Formula & Symmetry & System & Method & Remark & Result & experiment \\
\hline
Pt5InAl4 & P4/mmm & - & HSE & - & theoretical band gap 0.00 eV & - \\
Sr4Ga3Ge & Pmm2 & - & GGA-PBEsol & - & volume 29.6 Å³ per atom & - \\
RbK2Cu3P2 & R-3m & +2.25% uniaxial deformation along [11-20], cell otherwise fixed & DFT-LDA & doubtful & hole mass (harmonic mean over directions) 0.869 m_e & - \\
HgZn4S2Te3 & Cm & -1.5% equibiaxial strain in (001) & CHGNet 0.3.0+D3(BJ) (machine-learned potential) & - & energy relative to the unstrained cell 0.783 meV/atom; mean in-plane stress, positive in tension -0.333 GPa & - \\
CaRh3Ge2 & P6/mmm & - & PET-MAD-S 1.6 (machine-learned potential) & - & shear modulus (Hill average) 82.99 GPa; Young's modulus (Hill average) 208.8 GPa; elastic constant C11 229.9 GPa; elastic constant C12 62.90 GPa; elastic constant C13 106.6 GPa; elastic constant C33 318.8 GPa & - \\
MnNi2Sb & P4/mmm & - & GGA-PBEsol & doubtful: it relaxed to a cell whose proportions differ from the given one's by over 8% & formation energy -0.13 eV per atom & - \\
VSn3S5Se3 & Cm & - & optB88-vdW & - & magnetic moment 0.09 μB per atom & - \\
GaScO3 & R3m & - & MACE-MPA-0 (machine-learned potential) & without LO-TO splitting & highest zone-center phonon 660 cm⁻¹ & - \\
CaIr2Ga2 & P4/mbm & - & rMS-RPBEl & - & theoretical band gap 0.00 eV & - \\
BaLaNO & R3m & -2.4% equibiaxial strain in (0001) & r²SCAN & - & hole mass (harmonic mean over directions) 1.050 m_e; energy relative to the unstrained cell 14.34 meV/atom; mean in-plane stress, positive in tension -4.742 GPa & - \\
CoCuAl & P3m1 & - & PET-OMat-S (machine-learned potential) & - & volume 12.7 Å³ per atom & - \\
TaTiW2Mo2 & I4/mmm & - & GGA-PBEsol & - & density of states within about 0.4 eV of the Fermi level 0.777 states/eV per atom & - \\
Co3FeAl4 & P4/mmm & - & GGA-PBEsol & - & theoretical band gap 0.00 eV & - \\
Fe2Co7Pt3 & Cm & - & r²SCAN & - & density of states within about 0.4 eV of the Fermi level 0.814 states/eV per atom; spin polarisation near the Fermi level -65.23 %; largest spin moment on one atom 3.022 μB & - \\
NpNi2Ge2 & I4/mmm & - & PET-OMat-S (machine-learned potential) & - & formation energy -0.37 eV per atom & - \\
Mo3RuIrPt & Amm2 & at 12 GPa & GGA-PBEsol & - & density of states within about 0.4 eV of the Fermi level 0.743 states/eV per atom & - \\
C2H6Br2SSe & P21/c & - & r2SCAN+D3(BJ)-ATM & - & volume 15.1 Å³ per atom & volume = 14.88 Å³/atom (100 K, diffraction) \\
Na3BiSe4 & C2/m & on the lattice of Ag3BiSe4 & GGA-PBEsol & - & density of states within about 0.2 eV of the Fermi level 0.857 states/eV per atom & - \\
Cd2SiO4 & I4/mmm & using the Ca2SiO4 cell parameters & GGA-PBEsol & - & shear modulus (Hill average) 71.10 GPa; Young's modulus (Hill average) 189.5 GPa; elastic constant C11 253.1 GPa; elastic constant C12 132.3 GPa; elastic constant C13 162.2 GPa & - \\
ScAgSe2 & P3m1 & - & MACE-MPA-0 (machine-learned potential) & - & bulk modulus 56 GPa & - \\
GdPd2Al3 & P6/mmm & - & WC & - & density of states within about 0.2 eV of the Fermi level 0.468 states/eV per atom; spin polarisation near the Fermi level -9.53 %; largest spin moment on one atom 6.980 μB & - \\
PdPb & Pnma & - & PET-OMat-S (machine-learned potential) & - & volume 21.9 Å³ per atom & - \\
Cs2MgSnS4 & I-42m & - & WC & - & hole mass (harmonic mean over directions) 0.739 m_e & - \\
TiPtAl & P63/mmc & - & MS-B86bl & - & density of states within about 0.2 eV of the Fermi level 0.664 states/eV per atom & - \\